According to r2SCAN+rVV10, Ba2ZrPbO6 in Fm-3m (+1.5% biaxial strain in the (111) plane) has a calculated electronic band gap of 2.42 eV.
At the revTPSS level, Cd₂SeTe in P4̄m2 (remark: doubtful: it includes the strain energy of another functional's geometry) shows an energy relative to the Cm phase of -0.69 meV per atom.
According to RPBE, Ni2GaAs in Pmc21 (+2% biaxial strain in the (001) plane) has a density of electronic states g(E) within roughly 0.2 eV on either side of the Fermi level of 0.381 states/eV per atom.
At the PBE+D3(BJ) level, selenium in Pm3̄m shows a density of electronic states g(E) within roughly 0.2 eV on either side of the Fermi level of 0.476 states/eV per atom and an energy relative to the P3121 phase of 104.0 meV per atom.
According to DFT (LDA), AgCu2Sn in Pmn21 (-1% biaxial strain in the (001) plane) has a density of electronic states g(E) within roughly 0.2 eV on either side of the Fermi level of 0.284 states/eV per atom.
According to DFT-PBEsol, magnesium metaphosphate in P4₂/mnm (remark: without LO-TO splitting) has a highest phonon wavenumber at q = 0 (without LO–TO splitting) of 978 cm-1.
When InAs (F-43m) is measured, the volume is 27.79 Å³/atom (diffraction). According to DFT-r2SCAN, wurtzite indium arsenide has a V/N of 28.5 Å^3/atom.
When InS (Pnnm) is measured, the volume is 23.29 Å³/atom (diffraction). According to SCAN, indium monosulfide in Fm3̄m has a V/N of 22.2 Å^3/atom.
According to DFT-r2SCAN, Pb3Ti2SiO9 in P4/mmm has a calculated lowest direct bandgap of 1.496 eV.
At the SevenNet-0 (machine-learned potential) level, MgMnS₂ in R3m (remark: not the ground state; without LO-TO splitting) shows a highest phonon wavenumber at q = 0 (without LO–TO splitting) of 309 cm-1.
At the PET-OMat-S (machine-learned potential) level, BaAg₂Pb in R3̄m shows a bulk modulus K of 31 GPa.
According to PBE+U, Cs4K2Co2O5 in C2/m has a maximum local spin moment of 2.520 Bohr magnetons.
At the PBE+U level, NaCdVF₆ in P3̄1c shows a V/N of 14.0 Å^3/atom.
Measurements on Ag2Te (orthorhombic) find a density of 8.4 g/cm³ (298 K). At the DFT-PBEsol level, silver telluride in Cmce shows a ρ of 8.380 g/cm^3, a mean nearest-neighbour distance of 2.841 Å, an a-axis length of 4.940 Å, a b-axis lattice constant of 7.426 Å, a unit-cell edge length c of 7.419 Å and a minimum nearest-neighbour distance for Ag of 2.841 Å.
At the MACE-MPA-0 (machine-learned potential) level, BaWSb₂ in I4/mmm (remark: without LO-TO splitting) shows a highest phonon wavenumber at q = 0 (without LO–TO splitting) of 155 cm-1.
At the DFT-r2SCAN level, SrCo₂Sn₂O₈ in P1 shows a maximum local spin moment of 2.980 Bohr magnetons.
According to DFT (LDA), Pb3ZrRu2O9 in Cmmm (remark: doubtful: it includes the strain energy of another functional's geometry) has an E_f of -1.71 eV per atom.
At the DFT-PBE level, TiRuO4 in Pmn21 (-1.5% uniaxial strain along [001]) shows a maximum local spin moment of 0.127 Bohr magnetons.
In experiments on C (Fd-3m), the shear modulus is 540 GPa (diamond), the Young's modulus is 1000 GPa (diamond), the C11 is 1080 GPa (diamond), the C12 is 124 GPa (single crystal, 300 K) and the C44 is 577.4 GPa (diamond, single crystal, Brillouin scattering). At the PBE+D3(BJ) level, cubic diamond (carbon) shows a G_VRH of 528.4 GPa, a Hill Young's modulus E_H of 1134 GPa, an elastic stiffness coefficient c11 of 1066 GPa, an elastic stiffness coefficient c12 of 132.0 GPa and an elastic stiffness coefficient c44 of 573.7 GPa.
According to PET-OMAD-S+D3(BJ) (machine-learned potential), normal spinel Mg2SnO4 in Fd-3m (at 2.5 GPa) has a V/N of 10.9 Å^3/atom.
According to DFT-PBE, Au3Cd in Pm-3m has a density of electronic states g(E) within roughly 0.2 eV on either side of the Fermi level of 0.318 states/eV per atom.
When unstrained HgTe (zincblende, F-43m) is measured, the band gap is 0.0 eV (298 K, zero-gap, direct). According to PBE0, mercury telluride in F4̄3m (+2.4% uniaxial strain along [001], other dimensions held) has a calculated electronic band gap of 0.00 eV.
At the PET-MAD-S 1.6 (machine-learned potential) level, MgZn2Te3 in Cm shows a V/N of 30.2 Å^3/atom.
According to PBE+D3(BJ), HfTi₄Se₁₀ in P3̄m1 (at 4.5 GPa) has a V/N of 19.5 Å^3/atom.